Simulation summary

formula; space group; system; functional; remark; result; lab value
Ba2Au3InGa4; P-4m2; neutral Ga-on-Au antisite (4-fold site), 30-atom cell; LDA; -; D(E) averaged from about 0.4 eV below to about 0.4 eV above EF 0.474 states/eV per atom; -
MgCd5Te6; P-4m2; As-on-Te substitution (site 1 of 3), 1/12 substitution; PBEsol+D3(BJ); doubtful: it includes the strain energy of another functional's geometry; substitution energy E_sub 1.49 eV; -
ScTlGeCl6; -; slab model of the (11-20) surface, approximately 10 Å thick, indexed in the ordered unit cell, with Br on the outermost Cl sites; HSE06; -; ionization energy 7.17 eV; -
β-aluminium titanate; -; Cr-on-Ti substitution, 1/6 substitution; HSE06; -; "calculated widest band gap in the vicinity of the Fermi level 3.162 eV; calculated energy gap between occupied and unoccupied states 3.162 eV; net spin magnetic moment per cell 2 Bohr magnetons; largest local magnetic moment (spin contribution) 1.728 Bohr magnetons"; -
TiCuNi4; R3m; -; r2SCAN; -; bulk modulus K 202 GPa; -
As5Te7I; P1; Se-on-As substitution (site 1 of 5), 1/10 substitution; MS-B86bl; doubtful: it includes the strain energy of another functional's geometry; substitution energy E_sub 0.66 eV; -
NbWMo2; Immm; -; r2SCAN; -; "D(E) averaged from about 0.2 eV below to about 0.2 eV above EF 0.422 states/eV per atom; average electron speed at the Fermi level 7.822 10⁵ m/s"; -
Zr2Ru12Si7; P-6; Hf-on-Zr substitution (18-fold site), 1/4 substitution; PBEsol; -; substitution energy E_sub 0.29 eV; -
K2B2Se7; P-1; -; ωB97X; -; "calculated widest band gap in the vicinity of the Fermi level 7.504 eV; calculated energy gap between occupied and unoccupied states 7.504 eV"; -
Ti3Cu2O (001) surface; P4132; film 5.0 angstroms in thickness; r2SCAN; -; work function Φ 3.86 eV; -
RhP3; Im-3; neutral P-on-Rh antisite, 32-atom cell; r2SCAN+SOC; -; D(E) averaged from about 0.4 eV below to about 0.4 eV above EF 0.160 states/eV per atom; -
Cd5HgSe3Te3; P3m1; S substituting for Se (site 1 of 3), 1 in 9; HSE06; doubtful: it includes the strain energy of another functional's geometry; substitution energy E_sub 0.15 eV; -
Sn3Si7; Imm2; neutral Si-site vacancy (site 1 of 7), 30-atom supercell, Sn-rich conditions; HSE06; doubtful: it includes the strain energy of another functional's geometry; defect formation enthalpy ΔHf 3.91 eV; -
MnRhAs; P63mc; -; r2SCAN; -; "D(E) averaged from about 0.2 eV below to about 0.2 eV above EF 0.373 states/eV per atom; spin polarization P close to the Fermi level 18.94 %; largest local magnetic moment (spin contribution) 3.795 Bohr magnetons"; MnRhAs (hexagonal Fe2P-type, P-62m): ordered moment 3.55 μB (for Mn, 6 K, neutron diffraction)
In5NAs3Sb; R3m; -; vdW-DF3-opt2; -; D(E) averaged from about 0.4 eV below to about 0.4 eV above EF 0.110 states/eV per atom; -
Ca3Ag3PSb2; P-62m; -; LDA; doubtful: it includes the strain energy of another functional's geometry; heat of formation -0.73 eV per atom; -